We ran r2SCAN+rVV10 on Sc₃AgAl₂ [P4/mmm, No. 123] and found that its theoretical band gap Eg is 0.00 eV.
We ran MS0 on HPbSeCl [C2/m, No. 12] (under biaxial strain of +1.5% in the (001) plane) and found that its theoretical band gap Eg is 2.00 eV.
We ran r2SCAN on Ga₂SiTe [I4̄2d, No. 122] (+1% [001] uniaxial strain) and found that its theoretical band gap Eg is 1.08 eV.
We ran PBEsol+DMFT on NaRuF₆ [R3̄, No. 148] (under biaxial strain of -0.5% in the (0001) plane) and found that its theoretical band gap Eg is 1.57 eV.
We ran PBEsol on YIrCoSi₂ [I4̄m2, No. 119] (constrained to the CaIrCoSi₂ lattice) and found that its theoretical band gap Eg is 0.00 eV.
When cooperite (platinum(II) sulfide) (-1.5% [100] uniaxial strain) is calculated with HSE06, the theoretical band gap Eg is 1.59 eV. As measured, unstrained PtS (P42/mmc) has a band gap of 0.64 eV (thermal gap).
We ran HSE06 on CaPd₂GeSi [I4mm, No. 107] and found that its theoretical band gap Eg is 0.00 eV.
When Mg₂HgZn₃O₆ [P3m1, No. 156] is calculated with HSE06, the theoretical band gap Eg is 1.20 eV.
When ordered SrGaAlTe₀.₅S₃.₅ [Cm, No. 8] (-1.2% [100] uniaxial strain) is calculated with r2SCAN0, the theoretical band gap Eg is 4.67 eV.
We ran HSE06 on ilmenite SnTiO₃ (remark: doubtful: it relaxed to a cell whose proportions differ from the given one's by over 8%) and found that its theoretical band gap Eg is 2.58 eV. As measured, it has a band gap of 1.82 eV (powder, diffuse reflectance).
We ran B3PW91 on manganese telluride [Cmc2₁, No. 36] and found that its theoretical band gap Eg is 3.22 eV. Experimentally, MnTe (NiAs type, P63/mmc) has a band gap of 1.27 eV.
When ordered Ga₀.₅Al₀.₅P₀.₅As₀.₅ [R3m, No. 160] (constrained to the InAlPAs lattice) is calculated with HSE06, the theoretical band gap Eg is 1.40 eV.
When V₇Cr [I4/mmm, No. 139] (under biaxial strain of +3% in the (001) plane) is calculated with r2SCAN, the theoretical band gap Eg is 0.00 eV.
When MgHgCdS3 [Imm2] is calculated with HISS+SOC, the theoretical band gap Eg is 2.43 eV.
We ran LC-ωPBE+SOC on n = 3 Ruddlesden–Popper Sr₄Ti₃O₁₀ and found that its theoretical band gap Eg is 8.66 eV. Measurements on Sr4Ti3O10 (I4/mmm) find a band gap of 3.39 eV (film, 49.3 nm, in the basal plane, ellipsometry and reflectivity).
We ran r2SCAN+D3(BJ) on Sn₂SiS₂Se₄ [P3m1, No. 156] (constrained to the Sn₂GeS₂Se₄ lattice) and found that its theoretical band gap Eg is 0.56 eV.
We ran evGW0@r2SCAN on antimony trioxide [P2₁/c, No. 14] (under biaxial strain of -2.4% in the (010) plane) and found that its theoretical band gap Eg is 3.48 eV. In experiments on unstrained Sb2O3 (senarmontite, Fd-3m), the band gap is 4.2 eV.
When Mg2C3 [C2/m] (+3.6% uniaxial strain along [001], other dimensions held) is calculated with PBEsol, the theoretical band gap Eg is 1.40 eV.
When GaSF [R3m, No. 160] (pressure: 6 GPa) is calculated with r2SCAN, the theoretical band gap Eg is 4.07 eV.
We ran HISS on PtPd3 [P-6m2] and found that its theoretical band gap Eg is 0.00 eV.
We ran HISS on Ti4N [Pm-3m] and found that its theoretical band gap Eg is 0.00 eV.
When chalcopyrite ZnSiP2 [I-42d] (-1% biaxial strain in the (100) plane) is calculated with r2SCAN, the theoretical band gap Eg is 1.47 eV. In the lab, unstrained ZnSiP2 (I-42d) shows a band gap of 2.07 eV (experimental pseudodirect gap quoted from Landolt-Börnstein).
We ran HSE06 on ordered Hf₀.₅Zr₀.₅Cu [P4mm, No. 99] and found that its theoretical band gap Eg is 0.00 eV.
We ran HSE06 on Nb₅In [P4/mmm, No. 123] (under biaxial strain of +3.6% in the (001) plane) and found that its theoretical band gap Eg is 0.00 eV.